Crystal; Space group; Case; Functional; Remark; Result; experimental value
InAuAgSb; P3m1; -; PET-OMat-S (machine-learned potential); without LO-TO splitting; top zone-centre optical mode 160 cm⁻¹; -
ordered Ga₀.₅Al₀.₅N; R3̄m; -; PET-OMAD-S (machine-learned potential); -; K_0 253 GPa; -
δ′-NbN; P63/mmc; +1.2% biaxial strain in the (0001) plane; GGA-PBEsol; -; "length of lattice vector a 2.994 angstrom; cell parameter along the c axis 5.473 angstrom; ρ_calc 8.358 g/cm^3; mean nearest-neighbour distance 2.204 angstrom; smallest first-neighbour distance of nitrogen 2.204 angstrom; d_max from N to its first coordination shell 2.204 angstrom"; "unstrained NbN (NaCl type, Fm-3m): density 8.4 g/cm³; unstrained NbN (δ', anti-NiAs type, P63/mmc): a = 2.968, c = 5.549 Å (298 K)"
KTaO₃; Pm3̄m; -; GW (G0W0@PBE); -; calculated minimum vertical band gap 3.960 eV; smallest direct gap 4.35 eV (single crystal, spectroscopic ellipsometry)
Li3Sb; Fm-3m; -1.6% uniaxial strain along [110]; GGA-PBEsol; -; atomic volume 16.9 Å³/atom; unstrained Li3Sb (Fm-3m): volume 17.75 Å³/atom (diffraction)
TiNi₂Pt; Fm3̄m; -; r²SCAN; -; "mean density of states in a window of roughly ±0.2 eV centred on E_F 0.699 states/eV per atom; average v_F 2.800 10⁵ m/s"; -
TiTaCN; P4/mmm; -; GGA-PBEsol; without LO-TO splitting; top zone-centre optical mode 625 cm⁻¹; -
Mg₂La; Fd3̄m; -; GGA-PBEsol; -; atomic volume 27.2 Å³/atom; volume 28.27 Å³/atom (diffraction)